First-principles data

Ca₂Ni (space group Cmcm) / r²SCAN / density of states within about 0.2 eV of the Fermi level: 0.696 states/eV per atom
LaRuPdSi₂(1 0 0) surface (space group I4̄m2), slab thickness = 8.2 Å / r²SCAN (remark: doubtful) / density of states within about 0.2 eV of the Fermi level: 0.509 states/eV per atom
ZrInN₂ (space group P4/nmm) / vdW-DF2 / density of states within about 0.4 eV of the Fermi level: 0.197 states/eV per atom
Y₂Cu₂Ga(0 1 0) surface (space group C2/c), slab thickness = 5.4 Å / r²SCAN / mean distance to the nearest neighbour: 2.574 Å / distance between the film's outermost nuclei: 4.254 Å / shortest distance between two atoms: 2.387 Å
ordered Sn₀.₂Ge₀.₆Si₀.₂ (space group Cm), nitrogen substitutional on germanium (N_Ge) (site 1 of 6), 1 of 18 replaced / HSE (remark: doubtful: a missing or small moment may come from starting with too little spin, or none) / computed gap between filled and empty levels: 0.000 eV
MgPd14Sb (space group P4/mmm), In substituting for Pd (site 1 of 5), 1 in 28 / OFR2 / density of states within about 0.4 eV of the Fermi level: 1.042 states/eV per atom
Ti₃Ir₂CoIn₂Al (space group Amm2) / GGA-PBEsol / formation energy: -0.6 eV per atom
AuCuSn₃ (space group P1̄) / GGA-PBEsol / density of states within about 0.2 eV of the Fermi level: 0.418 states/eV per atom
TiTaAl₂ (space group P4/mmm), neutral aluminum vacancy defect (Vac_Al), cell size N_atoms = 32 / r²SCAN / mean outward shift of the defect site's first shell of neighbours: -0.018 Å / largest shift of a host atom: 0.047 Å
GdSeO₃Cl(0 1 0) surface (space group Pnma), slab thickness = 3.5 Å / GGA-PBEsol / surface energy: 0.4 J/m²
VCo₂Pt (space group P4/mmm), copper substitutional on cobalt (Cu_Co), 1 of 16 replaced / r²SCAN (remark: doubtful) / substitution energy: 0.4 eV
NdPt2 (space group Fd-3m) / r²SCAN / density of states within about 0.4 eV of the Fermi level: 1.577 states/eV per atom / spin polarisation near the Fermi level: 67.00 % / largest spin moment on one atom: 3.109 μB
Mg₃IrAu₂ (space group P4/mmm) / PET-OMat-S (machine-learned potential) / shear modulus (Hill average): 42.86 GPa / Young's modulus (Hill average): 111.6 GPa / elastic constant C11: 140.5 GPa / elastic constant C12: 73.21 GPa / elastic constant C13: 77.39 GPa / elastic constant C33: 113.2 GPa
ScIrPtZn (space group F4̄3m) / GGA-PBEsol / volume: 15 Å³ per atom
MgBiO₃(112̄0) surface (space group R3̄), slab thickness = 11.1 Å / GGA-PBEsol / electron affinity: 4.9 eV
Hf₂TiC₂ (space group C2/m) / r²SCAN+SOC (remark: doubtful: it includes the strain energy of another functional's geometry) / formation energy: -0.9 eV per atom
ordered WS₀.₂₅Te₁.₇₅ (space group Pm) / r²SCAN0 / computed widest gap near the Fermi level: 1.838 eV / computed gap between filled and empty levels: 1.838 eV
Hf₄Zr₃N₇ (space group C2/m), neutral nitrogen vacancy defect (Vac_N) (site 2 of 4), vs. pure elements, 42 atoms/cell / N12 (remark: doubtful: it includes the strain energy of another functional's geometry) / formation energy: 2.9 eV
LiErS₂ (space group R3̄m) / GGA-PBEsol (remark: doubtful: the run may have ended in a false, metastable or unconverged electronic or spin state) / lattice constant a: 3.844 Å / lattice constant c: 18.01 Å; vs experimental value: a = 3.875, c = 18.63 Å (α-NaFeO2 type, X-ray diffraction)
Nb6WAl (space group Pm-3), Cd substituting for Al, 1 in 4 / r²SCAN / density of states within about 0.4 eV of the Fermi level: 0.823 states/eV per atom
KMnSb (space group P4/nmm), (100) surface, 11.4 Å film / GGA-PBEsol (remark: not the ground state) / work function: 2.8 eV
NiHfAs₂ (space group P4/nmm) / GGA-PBEsol / formation energy: -0.7 eV per atom
Ti6SiC2N2 (space group C2/m) / r²SCAN / formation energy: -1.1 eV per atom
ordered MoS₀.₂₅Se₀.₅Te₁.₂₅ (space group Cm) / HSE / computed widest gap near the Fermi level: 1.103 eV / computed gap between filled and empty levels: 1.103 eV
Zr₄RuRh (space group P4/mmm), neutral rhodium vacancy defect (Vac_Rh), vs. pure elements, 24 atoms/cell / GGA-PBEsol / formation energy: 2.4 eV
AlTa₂W₅ (space group Pm) / GGA-PBEsol / density of states within about 0.4 eV of the Fermi level: 0.639 states/eV per atom / shear modulus (Hill average): 102.9 GPa / Young's modulus (Hill average): 272.8 GPa / Poisson's ratio (Hill average): 0.326 / longitudinal speed of sound in a polycrystal: 4.846 km/s / transverse speed of sound in a polycrystal: 2.464 km/s
Pt₅Pd (space group P4/mmm), neutral platinum vacancy defect (Vac_Pt) (site 3 of 3), 24-atom supercell, Pt-rich conditions / PET-MAD-S 1.6 (machine-learned potential) / formation energy: 0.8 eV
Zr₅Fe₄Rh (space group P4/mmm) / GGA-PBEsol (remark: without LO-TO splitting) / highest zone-center phonon: 251 cm⁻¹
VMo3Ga2C2 (space group P3m1) / GGA-PBEsol / lowest optical phonon at the zone centre (negative if imaginary): 85.82 cm⁻¹
HgC₄N₂H₄Br₂(1 0 0) surface (space group C2/m), slab thickness = 11.9 Å / HSE (remark: doubtful: this method may have relaxed the cell to another structure than the given one) / electron affinity: 2.8 eV
Zn2Mo3O8 (space group P63mc), Sn substituting for Zn (4-fold site), 1 in 4 / DFT-LDA (remark: doubtful: this method may have relaxed the cell to another structure than the given one) / computed widest gap near the Fermi level: 0.500 eV / computed gap between filled and empty levels: 0.000 eV; vs experimental value: undoped Zn2Mo3O8 (polar hexagonal A2Mo3O8 (kamiokite type), P63mc): band gap = 1.75 eV (single crystal, optical transmittance)
Rh₅Sn (space group Cmmm) / HSEsol / density of states within about 0.4 eV of the Fermi level: 0.760 states/eV per atom